First-principles data

UAgSn (#194) by SevenNet-l3i5 (machine-learned potential) => cell volume per atom 21.8 Å³ per atom
InGa₄AlP₆ (#25) by LDA (remark: doubtful: it includes the strain energy of another functional's geometry) => enthalpy of formation -0.39 eV atom⁻¹
Hg₂PbSiAs₄ (#121) by PET-OMat-S (machine-learned potential) => Voigt–Reuss–Hill shear modulus 19.17 GPa, Young's modulus (Voigt–Reuss–Hill average) 51.03 GPa, stiffness matrix element C11 67.94 GPa, stiffness matrix element C12 43.16 GPa, stiffness matrix element C13 41.18 GPa, stiffness matrix element C33 65.61 GPa
Sc2SiSe (R-3m), +1.5% uniaxial strain along [11-20] by SevenNet-0 (machine-learned potential) => strain energy 0.617 meV/atom, uniaxial stress σ (positive in tension) 0.642 GPa
FeAu (#123) by r2SCAN => stiffness matrix element C12 122.7 GPa, stiffness matrix element C13 136.0 GPa, stiffness matrix element C33 205.3 GPa, stiffness matrix element C44 68.99 GPa, highest spin moment of any atom 3.196 Bohr magnetons, Hill-averaged Poisson ratio 0.362 [lab value: FeAu (P4/mmm): ordered moment = 2.5 μB (film, for Fe)]
MoNi₅ (#65) by BLYP => theoretical E_gap 0.00 eV
Y₄FeRuCo₂ (#6) by HSE06 (remark: doubtful) => cell volume per atom 22.5 Å³ per atom
Sc₄IrCoPt₂ (#166) by MACE-MPA-0 (machine-learned potential) => cell volume per atom 16.9 Å³ per atom
Hf2TiS6 (P-31m) by rev-vdW-DF2 => enthalpy of formation -1.63 eV atom⁻¹
LaCuO3 (R-3c), -3% uniaxial strain along [0001] by PBEsol => cell volume per atom 11.2 Å³ per atom [lab value: unstrained LaCuO3 (R-3c): volume = 11.54 Å³/atom (diffraction)]
Ru₂AgCu₄ (#160) by SevenNet-0 (machine-learned potential) => lowest zone-centre optic mode frequency (negative when imaginary) 27.81 cm-1
Ga₂Al₅P₇ (#160) by PBEsol => hole conductivity effective mass (directional harmonic mean) 0.319 mₑ, Voigt–Reuss–Hill shear modulus 47.72 GPa, Young's modulus (Voigt–Reuss–Hill average) 120.9 GPa, stiffness matrix element C11 159.3 GPa, stiffness matrix element C12 54.87 GPa
Mo₂S₂SeTe (#156) by rev-vdW-DF2 => CBM effective mass 0.59 mₑ
Hf₂PdNi₃Al₂ (#156), -1.5% uniaxial strain along [11-20] by AM05 => DOS within ~0.2 eV of EF 0.591 states/eV per atom
Cd₃Zn₃SeTe₅ (#10), at 6 GPa by r2SCAN => cell volume per atom 23.1 Å³ per atom
KScS₂ (#194) by LDA => lowest zone-centre optic mode frequency (negative when imaginary) 65.61 cm-1, average electronic part of the relative permittivity 6.120, directionally averaged long-wavelength refractive index 2.474, double refraction (ne − no) -0.422